Computed values

Zn8S4Se3Te in Pmm2, V_Zn[0] (site 4 of 5), 32-atom supercell by HSE06 hybrid DFT (remark: doubtful: the moment doesn't fit the electron count, so bands are partly filled on this k-mesh) → calculated widest gap near the Fermi level 1.856 eV, calculated gap between filled and empty levels 0.000 eV, net spin moment of the cell 1 μB, largest spin moment on one atom 0.305 μB
pyrite-type PdN2 in Pa-3, F substituting for N, 1 in 32 by DFT (PBEsol) (remark: doubtful: the moment doesn't fit the electron count, so bands are partly filled on this k-mesh) → net spin moment of the cell 1.802 μB, largest spin moment on one atom 0.696 μB
La4N2O in R-3m by r2SCAN meta-GGA → density of states within about 0.2 eV of the Fermi level 0.608 states/eV per atom
ZrV4Ru5 intermetallic in P4/mmm, (110) slab, 8.4 Å slab by optB88-vdW → work function 4.31 eV
TaVO5 in Pnma, Mo substituting for V, 1 in 4 by DFT (PBEsol) (remark: doubtful) → substitution energy 1.92 eV
TbCu4In intermetallic in F-43m, Ag_Cu, 1 of 16 replaced by r2SCAN meta-GGA (remark: doubtful: it includes the strain energy of another functional's geometry) → substitution energy 0.26 eV
In7GaSe5S3, Sn_In (site 1 of 7) in a sheet, 1 of 14 replaced by HSE06 hybrid DFT → calculated widest gap near the Fermi level 1.686 eV, calculated gap between filled and empty levels 0.000 eV
potassium cadmium tin phosphide (K2Cd3SnP4) in Cm, (010) slab, 4.3 Å slab by HSE06 hybrid DFT (remark: doubtful: it includes the strain energy of another functional's geometry) → surface energy 0.46 J/m2
Ga2Si2O7 in C2/m, (110) slab, 14.5 Å slab by HSE06 hybrid DFT → calculated smallest direct gap 5.181 eV
molybdenum nickel boride (MoNiB2) in P21/m, (010) slab, 4.5 Å slab by r2SCAN meta-GGA → surface energy 3.24 J/m2
barium lead oxide (Ba3PbO4) in Amm2 by HSE06+D3 (remark: doubtful: the cell and its end members may not have kept one structure) → energy of mixing from PbO and BaO in the Pbcm structure -29.57 meV/atom
calcium bismuth zirconium oxide (CaBi2ZrO6) in R3, V_Bi[0] (site 1 of 2), 30-atom supercell, referenced to the pure elements by r2SCAN+rVV10 → defect formation energy 5.21 eV
Si2C in I41/amd, (110) surface, 8.0 Å film by MACE-MPA-0 (machine-learned potential) → surface energy 2.06 J/m2
rubidium copper tantalum selenide (Rb2CuTaSe4) in Fddd by HSE06 hybrid DFT → lattice constant a 5.808 Å, lattice constant b 14.26 Å, lattice constant c 25.05 Å, density 4.684 g/cm³, mean distance to the nearest neighbour 2.712 Å, shortest distance between two atoms 2.404 Å; vs experiment: a = 5.782, b = 13.924, c = 24.653 Å (diffraction, on the paper's own axes)
VSiTe in P4/nmm, sheet, 1 layer thick by WC → density of states within about 0.2 eV of the Fermi level 0.634 states/eV per atom
yttrium palladium zinc germanide (Y3PdZn3Ge2) in P-62m, (10-10) slab, 5.9 Å slab by HSE06 hybrid DFT → work function 3.12 eV